## Cd3PBrI2 (space group Pm), +1.5% uniaxial strain along [010]
PBEsol results
static dielectric constant κ: 9.1

## hexagonal AgMg5 (space group P-62m, hexagonal)
OFR2 results
formation energy: -0.06 eV/atom

## rhombohedral HgS2Zr (space group R-3m, rhombohedral)
PET-OMAD-S (machine-learned potential) results
V/N: 23.6 Å³/atom

## monoclinic Cu4GeHg2S8Si (space group Pm, monoclinic)
SevenNet-l3i5 (machine-learned potential) results
remark: without LO-TO splitting
highest-frequency Γ mode without LO–TO splitting: 467 1/cm

## hexagonal krypton (space group P63/mmc, hexagonal), at 3 GPa
HSE06+BSE results
exciton binding energy (lowest direct state): 1.058 eV
lowest bright exciton energy: 7.880 eV
n(589 nm) with excitonic effects: 1.651
experimental value: Kr (solid, Fm-3m) at ambient pressure: exciton binding energy 1.5 eV (Frenkel exciton ground state), refractive index 1.346 (at 546.1 nm, solid at the triple point)

## monoclinic MnPt10W (space group C2/m, monoclinic)
PBEsol results
remark: not the ground state
V/N: 14.9 Å³/atom

## trigonal Hg2MgSe6Zn3 (space group P3m1, trigonal)
r2SCAN results
CBM effective mass: 0.08 m_0

## kesterite copper manganese tin sulfide
HSE06 results
remark: not the ground state
max. atomic spin moment ms: 4.330 μ_B
experimental value: Cu2MnSnS4 (I-42m): ordered moment 4.28 μB (single crystal, for Mn, 2 K, single-crystal neutron diffraction)

## B19 PtV
mBEEF results
V/N: 13.7 Å³/atom
experimental value: PtV (P4/mmm): volume 14.08 Å³/atom (diffraction)

## rhombohedral Ta2W5 (space group R-3m, rhombohedral)
PET-MAD-S 1.6 (machine-learned potential) results
Hill shear modulus: 103.8 GPa
VRH-averaged elastic modulus E: 266.6 GPa
elastic stiffness constant C11: 347.8 GPa
elastic stiffness constant C12: 135.0 GPa
elastic stiffness constant C13: 137.0 GPa
elastic stiffness constant C33: 343.7 GPa

## Zr4AuGa (space group I422)
SG4 results
N(E) within ~0.4 eV of EF: 1.144 states/eV per atom

## TaRu2Cu (space group Fm-3m)
PET-OMAD-S (machine-learned potential) results
V/N: 13.9 Å³/atom